Simulation summary

With DFT-PBEsol, we obtain for the orthorhombic bismuth trioxide (210) surface (space group Pbca) a surface energy of 0.19 J/m2.
With DFT-HSE06, we obtain for orthorhombic Al₂O₅Si (space group Cmc2₁) a calculated band gap of 5.87 eV. Experimentally, Al2O5Si (Pnma) has a band gap of 9.1 eV (single crystal, XPS valence edge plus core-level electron energy loss onset).
Calculations on HgCd2SeS2 (space group Cmc21) with G0W0 from r²SCAN, with spin-orbit coupling where it matters, averaged at 300 K, over all directions yield a mean hole mass by G0W0 of 1.00 mₑ.
With r²SCAN+rVV10, we obtain for monoclinic Cu₂In₂S₃Te (space group C2) a density of 5.26 g/cm³, an energy above competing phases of 27 meV/atom and a cohesive energy of 3.68 eV/atom.
With full matrix elements in PBEsol, on HSE06's bands, we obtain for tetragonal Cd₂GeP₄Si (space group I4̄) (carriers: holes) a hole mobility from full matrix elements of 320 cm²/(V s).
Calculations on trigonal Ba₃IrO₉Sc₂ (space group P3̄m1) with DFT-r2SCAN yield a density of 6.66 g/cm³, an energy above competing phases of 19 meV/atom and a cohesive energy of 5.97 eV/atom.
Calculations on monoclinic CuNi₃P₈ (space group C2/m) with DFT-r2SCAN yield an energy of formation of -0.29 eV/atom.
With G0W0 from r²SCAN, we obtain for HfGeSi (space group Fdd2) a lifetime of electrons at 2 eV by G0W0 of 15.0 fs, an inelastic mean free path of electrons at 2 eV by G0W0 of 9.8 nm, an inelastic mean free path of electrons at 5 eV by G0W0 of 1.6 nm, a lifetime of holes at 2 eV by G0W0 of 10.6 fs and an inelastic mean free path of holes at 2 eV by G0W0 of 5.2 nm.
Calculations on Ba3Al2Sb4 (space group Pnnm) (temperature: 900, bands: hse06, carriers: holes, doping: 19) with strained cells' levels (r²SCAN, without spin-orbit coupling) yield a holes' deformation potential of 2.6 eV.
Calculations on LiCo4FeO8 (space group F-43m) with r²SCAN+U yield a density of 5.47 g/cm³ and an energy above competing phases of -14 meV/atom.
With r²SCAN+U, we obtain for rhombohedral NiO₃Ra (space group R3̄m) (remark: the magnetic order is undecided) a net moment of 0.00 μB/atom.
With r²SCAN+U, we obtain for K2MgV2O7 (space group P-421m) an energy of formation of -2.56 eV/atom.
With DFT-r2SCAN, we obtain for Mg3Al4C4S (space group P63/mmc) a volume of 12.4 Å³/atom.
With DFT-r2SCAN, we obtain for Cu3As (space group I-43d) an energy above competing phases of 7 meV/atom and a states at Fermi level of 0.20 per eV per atom.
Calculations on the monoclinic AlGeNO₂ (010) surface (space group Cc) with DFT-r2SCAN yield a surface energy of 1.90 J/m2.
With r²SCAN+rVV10, we obtain for tetragonal BaBi₄Cs₂O₁₂Rb (space group P4/mmm) a volume of 15.7 Å³/atom.
Calculations on rhombohedral gadolinium ferrite (space group R3c) with r²SCAN+U yield a largest longitudinal piezoelectric strain coefficient of 30.2 pC/N, a largest longitudinal piezoelectric stress coefficient of 4.15 C/m², a largest transverse coefficient e31,f of a clamped film of 1.39 C/m², a hydrostatic piezoelectric coefficient of 22.8 pC/N, a least principal strain coefficient in a field along the polar axis of -3.7 pC/N and a largest piezoelectric shear coefficient of 24.5 pC/N.
With DFT-r2SCAN, we obtain for Mn2Al9C5N (space group P3m1) a density of 3.27 g/cm³, an energy above competing phases of 152 meV/atom, a cohesive energy of 5.06 eV/atom and a states at Fermi level of 0.09 per eV per atom.
Calculations on cubic CdSe₈Zn₇ (space group F4̄3m) with DFT-r2SCAN yield a bulk modulus of 63 GPa.
Calculations on triclinic Ba₇C₆CaN₂₀O₁₅Si₁₂Sr (space group P1) with PBE0, of the electrons alone, at long wavelengths yield a birefringence of 0.164 and a refractive index of 1.727.
With DFT-r2SCAN, we obtain for tetragonal CuMg₃Pd₅ (space group I4mm) a bulk modulus of 123 GPa.
Calculations on the monoclinic Ba₂BiO₆Pb (011) surface (space group C2/m) with DFT-r2SCAN yield a work function of 3.87 eV.
Calculations on Cu2HgSiTe3S (space group Cm) with r²SCAN+rVV10 yield a density of 6.34 g/cm³, an energy above competing phases of 45 meV/atom and a cohesive energy of 3.25 eV/atom.
With r²SCAN+rVV10, we obtain for tetragonal Sb₂Te₃Zn₄ (space group P4̄) a calculated least direct gap of 1.22 eV.